Computed values

r2SCAN+rVV10 predicts that La2NiSnS6 (P21/m) (remark: the magnetic order is undecided) has a largest atomic moment of 1.36 μB, a magnetisation of 0.10 T, a size of the spin polarisation at Fermi level of 69 % and a lead of parallel spins over the best other order of 0.0 meV per magnetic atom. r²SCAN gives Co3Ni3Cu (P2/m) a volume of 10.7 Å³ per atom. r²SCAN gives Fe2Ni2Ir (P4/nmm) (remark: the magnetic order is undecided) a largest atomic moment of 3.37 μB, a magnetisation of 1.26 T, a size of the spin polarisation at Fermi level of 61 % and a lead of parallel spins over the best other order of -4 meV per magnetic atom. r²SCAN gives GdZrO4 (P-1) (remark: the magnetic order is undecided) a largest atomic moment of 6.84 μB, a magnetisation of 0.31 T and a lead of parallel spins over the best other order of -1 meV per magnetic atom. TASK gives P2SeS4 (I-4) a calculated excess of the least direct gap over the band gap in TASK of 0.01 eV. r²SCAN predicts that NiCu6Sn (Pmmn) (no spin) has a density of 9.17 g/cm³, a cohesive energy of 3.94 eV/atom and a states at Fermi level of 0.356 per eV per atom. r2SCAN+DMFT at 600 K with a fixed double counting, paramagnetic predicts that FeNiSbAs (Pmn21) (double counting: fixed, bands: r2scan, kelvin: 600) has a paramagnet's gap by DMFT of 0.0 eV, a paramagnet's largest lasting local moment along one axis by DMFT of 0.61 μB and a largest instantaneous local moment along one axis by DMFT of 1.79 μB. r²SCAN gives BaScCo3 (P3m1) a net magnetic moment of 0.80 μB per atom. Measurements on VSe (P63/mmc) find a volume of 16.59 Å³/atom (diffraction). r2SCAN+rVV10 gives vanadium(II) selenide (VSe) (P63/mmc) a volume of 18.1 Å³ per atom. r2SCAN+rVV10 predicts that Ba4Mn2As2Te3 (I4/mmm) has a bulk modulus of 42 GPa. r2SCAN+rVV10 predicts that CuHgPCl (I4/mmm) has a net magnetic moment of 0.00 μB per atom. r²SCAN predicts that dicobalt boride (Co2B) (I4/mcm) has a shear strain at the peak stress of 35 % and an ideal shear strength of the (001) planes along a of 28.5 GPa. r²SCAN gives the (104) surface plane of Mn4Ir3Al (P4/mmm) a work function of 4.65 eV. r2SCANh gives Ba3Sm4O9 (C2/m) a formation energy of -3.35 eV per atom. PBEsol gives ScFeAl (Imma) a bulk modulus of 114 GPa. r²SCAN predicts that Ni3RhSi4 (Pm) has a shear modulus of 85 GPa and a Young's modulus of 221 GPa.